Calculated properties

optPBE-vdW run on PbCd₂STe₂ (P3m1), zinc at the cadmium position (next to 4 Te), 1 in 8 finished: substitution energy = 0.04 eV
DFT-r2SCAN run on Zr₂Mo₂C₃ (R3m) finished: volume = 12.9 Å³/atom
DFT (LDA) run on MgCdSeTe (R3m) finished: mean electron effective mass = 0.11 m_e
r2SCAN+SOC run on Ag₂HgSiSe₃Te (Cm) finished: calculated smallest direct gap = 0.297 eV
DFT-r2SCAN run on CdTe (Pbca) finished: volume = 37.0 Å³/atom; vs measured: CdTe (F-43m): volume 34.01 Å³/atom (diffraction)
DFT-HSE06 run on Ag₂SiAs₂ (I4̄2d), (110) facet, 14.4 Å film finished: electron affinity = 3.82 eV
DFT-r2SCAN run on Sc₆MoAs₂ (P6̄2m) finished: formation energy = -0.77 eV/atom
DFT-HSE06 run on Mg₂SiO₄ (dimagnesium silicate) (Fddd), (001) facet, 5.4 Å film finished: surface energy = 1.09 J/m2